Simulation summary

- ordered Zr$_{0.5}$Ti$_{0.5}$Si$_{2}$(0 1 0) surface in Amm2, 3.6 Å thick film: GGA-PBE surface energy 1.9 J/m^2
- TiTaSiGe(1 0 0) surface in Pmmn, 7.2 Å thick film: GGA-PBEsol density of electronic states g(E) within roughly 0.2 eV on either side of the Fermi level 0.546 states/eV per atom
- LaAu in Pm-3m: RPBE (remark: doubtful: it includes the strain energy of another functional's geometry) ΔH$_{f}$ -0.8 eV/atom
- BiNbO4 in P2/c, (010) surface, 5.7 Å film: MACE-MPA-0+D3(BJ) (machine-learned potential) surface energy 0.6 J/m^2
- Al$_{3}$Zn(1 1 1) surface in Pm-3m, 7.0 Å thick film: GGA-PBE (remark: doubtful) density of electronic states g(E) within roughly 0.2 eV on either side of the Fermi level 0.435 states/eV per atom
- monoclinic HfO$_{2}$(0 1 0) surface in P2$_{1}$/c, 7.7 Å thick film: optB88-vdW (remark: doubtful: it includes the strain energy of another functional's geometry) surface energy 2.9 J/m^2
- In$_{2}$AlAs$_{2}$Sb in P3m1, Al-site Si (Si$_{Al}$), 1 out of 4: r²SCAN substitution energy 1.9 eV
- 3R-MoSe$_{2}$: PBE+D3(BJ) average electron effective mass 0.56 m0; vs observed: MoSe2 (1H monolayer, P63/mmc): electron mass 0.8 m_e (monolayer, temperature dependence of Shubnikov-de Haas oscillation amplitude)